Calculated properties

Crystal; Space group; Case; lab value; Functional; Remark; Result
InBAs2; P-4m2; +3% biaxial strain in the (001) plane; -; DFT-PBE; -; strain normal to the (001) plane -2.157 %
SnCdS2; P4mm; at 0.5 GPa; -; DFT (LDA); -; volume 22.1 Å³/atom
Be10ZnCdO12; P1; +3% biaxial strain in the (010) plane; -; DFT-PBE; -; volume 8.4 Å³/atom
CaF2-type cobalt disilicide; -; +1.6% biaxial strain in the (001) plane, other dimensions held; -; DFT-PBEsol; -; "mean distance to the nearest neighbour 2.325 Å; shortest distance from Co to its first shell of neighbours 2.325 Å; longest distance from Co to its first shell of neighbours 2.325 Å"
Zn2InGaO5; P63/mmc; +1.5% biaxial strain in the (0001) plane; unstrained Zn2InGaO5 ((1,2)-type, P63/mmc): a = 3.292, c = 22.52 Å; DFT-PBE; -; "lattice constant a 3.401 Å; lattice constant c 22.41 Å; density 5.849 g/cm³; mean distance to the nearest neighbour 2.007 Å; shortest distance from Zn to its first shell of neighbours 1.987 Å; longest distance from Zn to its first shell of neighbours 2.045 Å"
W3Se4; -; free-standing 2D crystal; -; DFT-PBEsol; -; density of states within about 0.2 eV of the Fermi level 0.431 states/eV per atom
MnZrO3; R-3; -; -; DFT-PBE; -; theoretical band gap 2.06 eV
ScB3O6; C2; -; -; hybrid DFT (HSE06); -; theoretical smallest direct gap 6.476 eV
PbTi2HfO6; P4/mmm; -; -; MACE-MPA-0 (machine-learned potential); -; lowest optical phonon at the zone centre (negative if imaginary) -170.6 cm⁻¹
FeCoPt2; Cmmm; -; -; EAM (force field); -; volume 12.8 Å³/atom
BaCo2Ge2O8; P1; -; -; DFT (r2SCAN); -; largest spin moment on one atom 3.000 μB
wurtzite magnesium telluride; -; +1.5% biaxial strain in the (0001) plane; -; rSCAN; -; hole mass (harmonic mean over directions) 0.443 m_e
Sn4Ge3; C2/m; at 2 GPa; -; DFT-PBE; -; "lattice constant b 4.315 Å; density 6.674 g/cm³; mean distance to the nearest neighbour 2.884 Å; change in volume -3.993 %"
MgZnO2; R3m; +1.6% biaxial strain in the (0001) plane, other dimensions held; -; DFT-PBEsol; without LO-TO splitting; highest zone-center phonon 522 cm-1
CuZn2O3; Cm; -; -; SevenNet-0 (machine-learned potential); -; "shear modulus (Hill average) 26.81 GPa; Young's modulus (Hill average) 75.18 GPa; Poisson's ratio (Hill average) 0.402; longitudinal speed of sound in a polycrystal 5.462 km/s; transverse speed of sound in a polycrystal 2.208 km/s; elastic Debye temperature 323.4 K"
Hg8Se2Te3S3; Pm; -; -; MACE-MPA-0 (machine-learned potential); -; "shear modulus (Hill average) 13.33 GPa; Young's modulus (Hill average) 35.94 GPa; Poisson's ratio (Hill average) 0.348; longitudinal speed of sound in a polycrystal 2.797 km/s; transverse speed of sound in a polycrystal 1.350 km/s; elastic Debye temperature 142.6 K"
MoZrTi2Si4; Pmmm; -; -; PET-MAD-S 1.6 (machine-learned potential); -; volume 15.4 Å³/atom
Rb2AgMnF6; Fm-3m; +0.8% uniaxial strain along [111]; -; DFT-PBEsol; -; volume 15.8 Å³/atom
Ga4N; Pm-3m; -; -; DFT (LDA); -; density of states within about 0.2 eV of the Fermi level 0.474 states/eV per atom
WMoPt2; Pm; +4.5% uniaxial strain along [001]; -; DFT-PBEsol; -; "density of states within about 0.2 eV of the Fermi level 0.758 states/eV per atom; energy relative to the unstrained cell 25.99 meV/atom; uniaxial stress, positive in tension 10.80 GPa"
YGaN2; P3m1; -; -; revPBE; -; electron effective mass 0.13 m_e
YSc2N3; I4/mmm; +1.6% biaxial strain in the (001) plane; -; DFT (r2SCAN); without LO-TO splitting; highest zone-center phonon 610 cm-1
silver indium diselenide; P3m1; -; -; DFT-PBEsol; -; lowest optical phonon at the zone centre (negative if imaginary) 26.44 cm⁻¹
Pd2Ni2SiGe3; Pm; +2% biaxial strain in the (001) plane; -; DFT-PBEsol; -; "lattice constant a 5.586 Å; lattice constant b 3.527 Å; lattice constant c 5.846 Å; density 8.307 g/cm³; mean distance to the nearest neighbour 2.383 Å; shortest distance from Pd to its first shell of neighbours 2.382 Å"
GaAlP2; P3m1; +1.5% uniaxial strain along [11-20]; -; DFT-PBE; -; "lattice constant a 3.885 Å; lattice constant c 12.75 Å; density 3.133 g/cm³; mean distance to the nearest neighbour 2.382 Å; shortest distance from Al to its first shell of neighbours 2.380 Å; longest distance from Al to its first shell of neighbours 2.392 Å"
FePSe3; R-3; -1.5% biaxial strain in the (0001) plane; -; DFT-PBEsol; doubtful; density of states within about 0.2 eV of the Fermi level 0.512 states/eV per atom
Al2Ni; Fm-3m; on the lattice of Al2Cu; -; DFT-PBEsol; -; bulk modulus 96 GPa
Rb2InScF6; Fm-3m; -; -; DFT-PBEsol; -; hole mass (harmonic mean over directions) 1.093 m_e
cubic perovskite lead metastannate; -; at 4 GPa; PbSnO3 (Fd-3m) at ambient pressure: band gap 2.8 eV (powder, UV-vis diffuse reflectance); DFT (LDA); -; theoretical band gap 1.51 eV
TiSn2S3Se3; P3m1; -2.4% uniaxial strain along [1-100]; -; PBE+D3(BJ); -; uniaxial stress, positive in tension -2.620 GPa
Co3Ge2; P-6m2; -; -; DFT-PBE; -; "density of states within about 0.2 eV of the Fermi level 0.857 states/eV per atom; spin polarisation near the Fermi level -27.08 %; largest spin moment on one atom 0.847 μB"
YbC6; P63/mmc; -1.5% biaxial strain in the (0001) plane; -; DFT (r2SCAN); -; "density of states within about 0.4 eV of the Fermi level 0.306 states/eV per atom; energy relative to the unstrained cell 11.98 meV/atom; mean in-plane stress, positive in tension -12.59 GPa"